[DFT (r2SCAN)] CoBe₄Si (F-43m): atomic volume = 8 Å3/atom
[DFT (r2SCAN)] Os₃As₄Te₂ (P2₁/c): E_form = -0.3 eV/atom
[DD-RSH-CAM with spin-orbit coupling] BiAl(BO3)2 (R-3): offset of the lowest direct gap above the band gap calculated with DD-RSH-CAM = 0.16 eV
[r2SCANh] AcO(N3) (P4/nmm): E_form = -1.3 eV/atom
[DFT-PBE] PtAuZn₂ (P4/mmm): E_form = -0.4 eV/atom
[r2SCAN with spin-orbit coupling in second variation] Ba5Mn2Te2F10 (R-3m): μ_orb of the most magnetic atom (r2SCAN) = 0.033 μB
[DFT-PBE] Ca₂VBr₂Cl₄ (C2/m): D_calc = 2.46 g/cm³, decomposition energy ΔEd (compound minus competing phases) = 28 meV/atom, crystal binding energy relative to isolated atoms = 3.86 eV/atom
[rev-vdW-DF2] OH2Cl2 (Cm): E_form = -0.7 eV/atom
[r2SCAN+rVV10] Cs₂Be₂O₃ (R-3m): atomic volume = 18 Å3/atom
[DFT (r2SCAN)] Al2SiO5 (P-1): B0 = 168 GPa; vs experimental value: Al2SiO5 (phase not stated): bulk modulus 156 GPa
[DFT (r2SCAN)] LuTiGe (I4/mmm): atomic volume = 20 Å3/atom
[r2SCAN+rVV10] CuFeBr₄ (P-42c): site magnetic moment (max.) = 3.68 μB, μ0M = 0.00 T, energy of the lowest non-ferromagnetic order relative to the ferromagnetic state = -5 meV per magnetic atom
[r2SCAN+U] MnFeF6 (C2/c): atomic volume = 13 Å3/atom
[r2SCAN+rVV10] Cs2PtI6 (Fm-3m): atomic volume = 40 Å3/atom; vs experimental value: volume 40.73 Å³/atom (diffraction)
[hybrid DFT (HSE06)] Na2PdH6 (P42/mnm): computed Eg = 3.8 eV
[DFT (r2SCAN)] LuNiAs (P63/mmc), no spin: G-modulus = 55 GPa, Young modulus = 143 GPa
[hybrid DFT (HSE06)] half-Heusler NaMgP (F-43m): computed Eg = 2.4 eV
[r2SCAN+rVV10] Ti3W2O11Cl2 (P1): D_calc = 4.91 g/cm³, decomposition energy ΔEd (compound minus competing phases) = 37 meV/atom, crystal binding energy relative to isolated atoms = 6.31 eV/atom
[DFT (r2SCAN)] HfVSi (I4/mmm), (001) face: work function φ = 3.1 eV
[r2SCANh] BaZn(CO₃)₂ (R-3): computed minimum vertical gap between the valence and conduction bands = 5.59 eV, D_calc = 4.34 g/cm³, decomposition energy ΔEd (compound minus competing phases) = 25 meV/atom
[DFT (r2SCAN)] V₅IrBe₂ (P-4m2): D_calc = 7.99 g/cm³, crystal binding energy relative to isolated atoms = 5.04 eV/atom, DOS at EF = 0.88 per eV per atom
[r2SCAN+rVV10] AuTeBr₇ (P-1): decomposition energy ΔEd (compound minus competing phases) = 10 meV/atom
[DFT (r2SCAN)] CaTaS3 (Cmcm): site magnetic moment (max.) = 0.13 μB, μ0M = 0.03 T, abs((N_↑ − N_↓)/(N_↑ + N_↓)) at EF = 42 %, energy of the lowest non-ferromagnetic order relative to the ferromagnetic state = 4.3 meV per magnetic atom
[DFT-PBE] Y₃FeC (Cmcm): site magnetic moment (max.) = 2.01 μB, μ0M = 0.00 T, abs((N_↑ − N_↓)/(N_↑ + N_↓)) at EF = 0.0 %, energy of the lowest non-ferromagnetic order relative to the ferromagnetic state = -23 meV per magnetic atom